Calculated properties

formula; symmetry; system; method; remark; result; expt.
Zr2CoSi2; C2/m; -2% uniaxial strain along [100]; PET-OMat-S (machine-learned potential); -; "total energy per atom referenced to zero strain 4.346 meV per atom; stress along the uniaxial loading direction (positive for tension) -4.431 GPa"; -
ScGaAl2N4; P-42m; +0.5% biaxial strain in the (001) plane; DFT (PBEsol); without LO-TO splitting; top zone-centre optical mode 696 cm^-1; -
Ca2CdNSb; P4/mmm, No. 123; in the Ca2ZnNSb lattice; PET-MAD-S 1.6 (machine-learned potential); without LO-TO splitting; top zone-centre optical mode 887 cm^-1; -
NiGeSb; R-3m; on the lattice of NiSnSb; DFT (r2SCAN); -; "nearest-neighbor distance averaged over all atoms 2.545 Å; average Ge-site bond length (10 nearest neighbors) 2.915 Å"; -
ordered MgSe0.5Te0.5; R-3m, No. 166; +1% strain applied along the [1-100] axis; LAK; -; theoretical Eg 0.99 eV; -
TaMnRu2; P4/mmm, No. 123; -; MACE-MPA-0 (machine-learned potential); -; "C44 137.2 GPa; Voigt-Reuss-Hill Poisson ratio ν_VRH 0.306; longitudinal sound velocity vl (polycrystalline) 5.659 km s⁻¹; polycrystalline transverse sound velocity 2.994 km s⁻¹; θD^el 406.1 K"; -
2H-tungsten(IV) sulfide; -; +1% strain applied along the [1-100] axis; MACE-MPA-0+D3(BJ) (machine-learned potential); -; V/N 18.0 Å^3/atom; unstrained WS2 (P63/mmc): volume = 17.68 Å³/atom (diffraction)
Au3Pd; Fmmm, No. 69; -; DFT (PBEsol); -; theoretical Eg 0.00 eV; -
Mg2LaYSc2Pt4; C222, No. 21; -; HSE12s; -; theoretical Eg 0.00 eV; -
W4Se3STe4; Pm, No. 6; -; rVV10; -; "reciprocal of the direction-averaged inverse hole effective mass 0.883 m₀; polycrystalline shear modulus in the Voigt-Reuss-Hill approximation 29.22 GPa; Young's modulus E in the Hill approximation 72.29 GPa; highest Gamma-point phonon wavenumber of the calculated cell 348.3 cm^-1; mixing energy relative to WSTe and WSeTe in the R3m structure -0.252 meV per atom; Voigt-Reuss-Hill Poisson ratio ν_VRH 0.237"; -
GaAlNP; R3m, No. 160; -; MACE-MPA-0 (machine-learned potential); -; V/N 15.9 Å^3/atom; -
perovskite YRuO3; -; (010) biaxial strain, ε = +2.4%; DFT (r2SCAN); -; theoretical Eg 0.00 eV; unstrained YRuO3 (Pnma): band gap = 0.07 eV (temperature dependence of resistivity)
Ga2AlBAs4; P3m1, No. 156; -; hybrid DFT (HSE06); -; effective mass of electrons 0.13 m₀; -
Rb4TeSeS4; Cm, No. 8; -; DFT (PBEsol); -; formation energy -0.83 eV atom⁻¹; -
YPdAuAg; F222, No. 22; -; DFT (PBEsol); -; electronic density of states near the Fermi level (within about 0.4 eV) 0.408 states/eV per atom; -
Cs4BaSr3Bi4; I-42m, No. 121; (001) biaxial strain, ε = +1.6%; hybrid DFT (HSE06); -; "lattice parameter a 8.440 Å; c 17.83 Å; mass density 4.622 g cm⁻³; nearest-neighbor distance averaged over all atoms 3.578 Å; minimum first-shell coordination distance d_min of Ba 3.506 Å; maximum distance from Ba to its first-shell neighbors 3.506 Å"; -
V3CrMo; Cmcm; -; DFT-LDA; -; electronic density of states near the Fermi level (within about 0.4 eV) 1.144 states/eV per atom; -
CoAsTe; Pmn21; -; DFT (r2SCAN); doubtful: two programs disagree under PBEsol; formation energy -0.23 eV atom⁻¹; -
Ba2ZnWO6; Fm-3m; -; hybrid DFT (HSE06); -; V/N 13.4 Å^3/atom; volume = 13.37 Å³/atom (diffraction)
TiCu2; Cmcm, No. 63; -; DFT (PBEsol); -; electronic density of states near the Fermi level (within about 0.4 eV) 0.590 states/eV per atom; -
Ti2MoAl5; Pmmm, No. 47; -; MACE-MPA-0 (machine-learned potential); -; formation energy -0.37 eV atom⁻¹; -
CaIn2SnO6; R3, No. 146; at p = 3 GPa; hybrid DFT (HSE06); without LO-TO splitting; top zone-centre optical mode 644 cm^-1; -
ordered MgTe0.5S0.5; P-4m2, No. 115; -; vdW-DF2; -; mixing energy relative to MgTe and MgS in the F-43m structure 58.43 meV per atom; -
FeTaF6; Fm-3m, No. 225; -; CHGNet 0.3.0 (machine-learned potential); -; V/N 17.1 Å^3/atom; -
Ag2AlInSeS3; P1, No. 1; -; DFT (PBEsol); -; "longitudinal sound velocity vl (polycrystalline) 4.280 km s⁻¹; polycrystalline transverse sound velocity 1.916 km s⁻¹; θD^el 226.2 K"; -
RbHgInF6; P312, No. 149; -; SevenNet-0 (machine-learned potential); -; formation energy -2.23 eV atom⁻¹; -
NaCu2VSe4; P-42m, No. 111; -; DFT (PBEsol); -; formation energy -0.58 eV atom⁻¹; -
Pt3MgO6; Cmmm, No. 65; -; DFT (r2SCAN); without LO-TO splitting; top zone-centre optical mode 739 cm^-1; -
MgHg2Zn5Se8; P3m1, No. 156; -; PET-OMAD-S+D3(BJ) (machine-learned potential); -; minimum optical phonon frequency ω_min at the Γ point (imaginary modes negative) 17.14 cm^-1; -
YNbP2; R-3m, No. 166; -; WC; -; "electronic density of states near the Fermi level (within about 0.2 eV) 0.392 states/eV per atom; avg. Fermi velocity vF 4.304 10⁵ m/s"; -
BeCd2S3; P3m1, No. 156; -; M06-SX; -; theoretical Eg 2.62 eV; -
W2IrCo; P4/mmm, No. 123; in the W2IrRh lattice; DFT (PBEsol); -; theoretical Eg 0.00 eV; -